DFT results

YIn3N4 (Pm-3m) by DFT (r2SCAN) → atomic volume 13.2 Å³ per atom
BaCaTiO4 (I4mm) by DFT-PBEsol → atomic volume 13.8 Å³ per atom
Ti5Hf2N7 (Immm), biaxial ε∥ = -2.4%, (001) plane by GFN1-xTB (tight binding) → atomic volume 9.3 Å³ per atom
Sn2AuAg (P-3m1) by PET-OMat-S (machine-learned potential) → atomic volume 24.1 Å³ per atom
W2MoReSe8 (P3m1) by PBE+D3(BJ) → atomic volume 19.6 Å³ per atom
SnHf2GeO8 (Immm), uniaxial strain ∥ [100]: +2.4% by SevenNet-l3i5+D3(BJ) (machine-learned potential) → atomic volume 11.9 Å³ per atom
ZnHgSTe (R3m) by SevenNet-0 (machine-learned potential) → atomic volume 28.2 Å³ per atom
ScYbSi2 (Amm2), biaxial ε∥ = +0.75%, (100) plane by MACE-MPA-0 (machine-learned potential) → atomic volume 20.5 Å³ per atom
PbAg2AsI (P3m1), biaxial ε∥ = +0.75%, (0001) plane by MACE-MPA-0 (machine-learned potential) → atomic volume 29.6 Å³ per atom
Mn2SbBi (Amm2) by DFT-PBE → atomic volume 20.5 Å³ per atom
GaInY2O6 (P-6m2) by DFT-PBEsol → atomic volume 13.2 Å³ per atom
LiIO3 (P63), +1% uniaxial strain along [0001] by DFT-PBEsol → atomic volume 12.9 Å³ per atom [experiment: unstrained LiIO3 (P63): volume 13.44 Å³/atom (diffraction)]
Ag2MgSiO4 (I-4) by DFT-PBEsol → atomic volume 12.8 Å³ per atom
TaHfSr2O6 (C2/m) by MACE-MPA-0 (machine-learned potential) → atomic volume 13.6 Å³ per atom
AlSb (Pmmn), biaxial ε∥ = +1.6%, (100) plane by DFT-PBEsol → atomic volume 23.6 Å³ per atom [experiment: unstrained AlSb (F-43m): volume 28.86 Å³/atom (diffraction)]
VNaO2 (C2/m) by DFT-PBEsol → atomic volume 10.0 Å³ per atom
Ga2In2P3As (R3m), biaxial ε∥ = +3%, (0001) plane by RPBE → atomic volume 26.7 Å³ per atom
CoSb3 skutterudite by DFT-PBE → atomic volume 23.7 Å³ per atom [experiment: volume 23.69 Å³/atom (diffraction)]
Nb4AsP3 (Pmm2), biaxial ε∥ = -1%, (001) plane by PET-OMat-S (machine-learned potential) → atomic volume 16.4 Å³ per atom
BiInO2Te (I4mm) by DFT (LDA) → atomic volume 18.2 Å³ per atom
ScYN2 (P4/mmm) by RPBE → atomic volume 13.5 Å³ per atom
ZnMgGeSb2 (P-6m2) by WC → atomic volume 26.4 Å³ per atom
PdNa2As2 (Cmcm) by DFT-PBE → atomic volume 23.3 Å³ per atom
Mo2W (P-3m1) by DFT (r2SCAN) → atomic volume 15.8 Å³ per atom
Ge4SSeTe2 (C2/m) by DFT-PBE → atomic volume 24.5 Å³ per atom
RuZr2Sr3O9 (P4/mmm) by MACE-MPA-0 (machine-learned potential) → atomic volume 14.1 Å³ per atom
TaN (P63/mmc), biaxial ε∥ = -4.5%, (0001) plane by DFT (r2SCAN) → atomic volume 10.0 Å³ per atom [experiment: unstrained TaN (P63/mmc): volume 9.89 Å³/atom (diffraction)]
PbSn2Se3 (P-3m1) by DFT-PBE → atomic volume 28.6 Å³ per atom
TiHfGe2Si2 (C2), uniaxial strain ∥ [001]: +0.8% by DFT (r2SCAN) → atomic volume 16.0 Å³ per atom
HfTaN2 (R3m) by PET-MAD-S 1.6 (machine-learned potential) → atomic volume 13.9 Å³ per atom
Co6ZrGe4Si2 (P-6m2) by AM05 → atomic volume 12.4 Å³ per atom
NiCrAs (P-62m) by CHGNet 0.3.0 (machine-learned potential) → atomic volume 13.5 Å³ per atom [experiment: volume 13.09 Å³/atom (diffraction)]